| crystal | space group | system | expt. | theory | result |
|---|---|---|---|---|---|
| GaBaBO4 | #62 | - | - | evGW0@PBEsol | theoretical E_g (direct) 5.816 eV |
| ZrSiC2 | P3m1 | - | - | DFT (LDA) | theoretical E_g (direct) 0.319 eV |
| ZnAg2SiSe2Te2 | #5 | uniaxial [100] strain of -2% | - | DFT-HSE06 | theoretical E_g (direct) 1.224 eV |
| C6H10INO2 | #2 | - | - | HSE06+D3 | theoretical E_g (direct) 5.070 eV |
| PbBeNa2P2 | #156 | - | - | MN12-SX | theoretical E_g (direct) 1.407 eV |
| C5H13Cl3N2Zn | P21 | at 4 GPa | - | HSE06+D3 | theoretical E_g (direct) 7.027 eV |
| BaGeBr6 | Fm-3m | - | - | HSE12 | theoretical E_g (direct) 2.172 eV |
| AuAgAl2O4 | #187 | - | - | HSE12s | theoretical E_g (direct) 2.922 eV |
| SeO2 (selenium dioxide) | #19 | at 3 GPa | - | r²SCAN+D3(BJ) | theoretical E_g (direct) 3.797 eV |
| GeH2ClI | #33 | at 6 GPa | - | HSE06+D3 | theoretical E_g (direct) 4.293 eV |
| ScCaRaPO6 | #216 | at the lattice parameters of RaCaScSbO6 | - | DFT-r2SCAN | theoretical E_g (direct) 3.272 eV |
| C18H4F4N4S4 | P-1 | at 2 GPa | - | HSE06+D3 | theoretical E_g (direct) 2.196 eV; directional harmonic mean hole mass ⟨1/m_h*⟩⁻¹ 1.490 m0 |
| SrCaBi4O8 | Cm | - | - | HSE06+D3 | theoretical E_g (direct) 4.004 eV |
| In2S3 | Cc | -4.5% uniaxial strain along [010] | unstrained In2S3 (β, tetragonal, spinel type, I41/amd): smallest direct gap 2.03 eV | DFT-HSE06 | theoretical E_g (direct) 2.749 eV; directional harmonic mean hole mass ⟨1/m_h*⟩⁻¹ 1.180 m0; total energy per atom referenced to zero strain 3.767 meV per atom; uniaxial tensile stress (negative in compression) -0.927 GPa |
| wurtzite zinc sulfide | #186 | shear strain of +1.2% between the [1-100] and [11-20] directions | unstrained ZnS (2H, P63mc): band gap 3.91 eV (2 K, gap at Gamma); unstrained ZnS (P63mc): hole mass 0.49 m_e (in the basal plane, top) | DFT-HSE06 | theoretical E_g (direct) 3.334 eV; directional harmonic mean hole mass ⟨1/m_h*⟩⁻¹ 0.441 m0; total energy per atom referenced to zero strain 0.275 meV per atom; shearing stress 0.400 GPa |
| C20H10N4O2 | #2 | at 4 GPa | - | M08-SO | theoretical E_g (direct) 4.001 eV |